{"formula": "Ge2Si", "sg": "P3m1", "case": "+0.75% uniaxial strain along [11-20]", "xc": "PET-MAD-S 1.6 (machine-learned potential)", "volume [Å³/atom]": 22.0}
{"formula": "RhCuAl2", "sg": "P2/m", "xc": "DFT (PBE)", "volume [Å³/atom]": 14.0}
{"formula": "TiNbS4", "sg": "P-6m2", "xc": "GFN1-xTB (tight binding)", "volume [Å³/atom]": 16.4}
{"formula": "MgSiO3", "sg": "C2/m", "xc": "revPBE+D3(BJ)", "volume [Å³/atom]": 10.1, "experimental value": "MgSiO3 (Pbca): volume = 10.41 Å³/atom (diffraction)"}
{"formula": "La2TiScO6", "sg": "R-3", "xc": "DFT (PBEsol)", "volume [Å³/atom]": 12.6}
{"formula": "TiNbO4", "sg": "P-4m2", "case": "at 6 GPa", "xc": "MACE-MPA-0 (machine-learned potential)", "volume [Å³/atom]": 10.4}
{"formula": "W3MoS5Se3", "sg": "Pm", "xc": "GFN1-xTB (tight binding)", "remark": "doubtful: it relaxed to a cell whose proportions differ from the given one's by over 8%", "volume [Å³/atom]": 17.8}
{"formula": "W", "case": "+0.75% biaxial strain in the (110) plane", "xc": "PW91", "volume [Å³/atom]": 16.4, "experimental value": "unstrained W (Im-3m): volume = 15.85 Å³/atom (diffraction)"}
{"formula": "GaP", "case": "at 4 GPa", "xc": "GFN1-xTB (tight binding)", "volume [Å³/atom]": 21.4, "experimental value": "GaP (F-43m) at ambient pressure: volume = 20.24 Å³/atom (diffraction)"}
{"formula": "AlB4N3As2", "sg": "Cm", "case": "at 1 GPa", "xc": "rev-vdW-DF2", "volume [Å³/atom]": 12.8}
{"formula": "ordered MgTe0.5Se0.5", "sg": "P-6m2", "xc": "DFT (PBE)", "volume [Å³/atom]": 23.8}
{"formula": "TaW2MoN4", "sg": "P3m1", "case": "+1.2% biaxial strain in the (0001) plane", "xc": "DFT (PBEsol)", "volume [Å³/atom]": 12.1}
{"formula": "InAlSbAs", "sg": "Pmm2", "xc": "DFT (PBEsol)", "volume [Å³/atom]": 28.4}
{"formula": "CoAgAl2", "sg": "P4/mmm", "case": "-1.2% biaxial strain in the (001) plane", "xc": "DFT-LDA", "volume [Å³/atom]": 13.2}
{"formula": "β-cristobalite SiO2", "sg": "I-42d", "xc": "rigid-ion Morse (force field)", "remark": "doubtful", "volume [Å³/atom]": 17.0, "experimental value": "SiO2 (P3121): volume = 12.58 Å³/atom (diffraction)"}
{"formula": "W2CrO9", "sg": "P4/mmm", "xc": "PET-OMat-S (machine-learned potential)", "volume [Å³/atom]": 14.0}
{"formula": "Mg10GeBi", "sg": "C2", "case": "+1.6% biaxial strain in the (001) plane", "xc": "MACE-MPA-0 (machine-learned potential)", "volume [Å³/atom]": 23.2}
{"formula": "Ta2NbWO8", "sg": "C2/m", "case": "-2.4% biaxial strain in the (001) plane", "xc": "DFT (PBE)", "volume [Å³/atom]": 11.5}
{"formula": "HgZnSSe", "sg": "R3m", "case": "at 2 GPa", "xc": "DFT (PBEsol)", "volume [Å³/atom]": 23.1}
{"formula": "hexagonal diamond Si", "case": "+1.2% biaxial strain in the (0001) plane", "xc": "r2SCAN meta-GGA", "volume [Å³/atom]": 20.6, "experimental value": "unstrained Si (Fd-3m): volume = 20.02 Å³/atom (diffraction)"}
{"formula": "Hf2Ni2Sn", "sg": "P4/mbm", "case": "+0.75% uniaxial strain along [100]", "xc": "PET-MAD-S 1.6 (machine-learned potential)", "volume [Å³/atom]": 16.7}
{"formula": "RuRhCo8", "sg": "P3m1", "case": "+2% uniaxial strain along [11-20]", "xc": "MACE-MPA-0 (machine-learned potential)", "volume [Å³/atom]": 11.8}
{"formula": "θ-TaN", "sg": "P-6m2", "xc": "r2SCAN meta-GGA", "volume [Å³/atom]": 10.8, "experimental value": "volume = 10.78 Å³/atom (diffraction)"}
{"formula": "Li2AgAl", "sg": "F-43m", "xc": "r2SCAN meta-GGA", "volume [Å³/atom]": 15.5, "experimental value": "volume = 16.00 Å³/atom (diffraction)"}